Calculations on a neutral Hf monovacancy (14-fold site) in Hf6NiSb2 [P31m] (27-atom simulation cell, with respect to the elemental phases) with r2SCAN meta-GGA (remark: doubtful: it includes the strain energy of another functional's geometry) yield a formation energy of 3.15 eV. Calculations on the (010) surface of LiBC5 [Amm2] (7.6 Å film) with DFT (PBE) yield a computed band gap of 0.60 eV. With PBE+D3, we obtain for CdHgZn2S4(010) surface [Cm] (9.9 Å thick) an electron affinity of 4.18 eV. Calculations on Fe4Co(001) surface [C2/m] (10.3 Å thick) with PET-OMat-S (machine-learned potential) yield a surface energy of 2.62 J/m². With CHGNet 0.3.0 (machine-learned potential), we obtain for rutile SnO2(100) surface [P42/mnm] (7.2 Å thick) a surface energy of 0.94 J/m². Calculations on the (110) surface of LiGaS2 [Pna21] (10.1 Å film) with DFT (PBEsol) yield an electron affinity of 3.39 eV. With DFT-LDA, we obtain for wurtzite GaP [P63mc] a lattice constant a of 3.801 Å and a lattice constant c of 6.271 Å. Experiment gives GaP (P63mc) a = 3.839, c = 6.34 Å (nanostructure, powder X-ray diffraction). Calculations on a free-standing 2D crystal of ordered WS1.5Se0.5 [Cm] (1 ML) with rev-vdW-DF2 yield a cleavage energy of 0.37 J/m².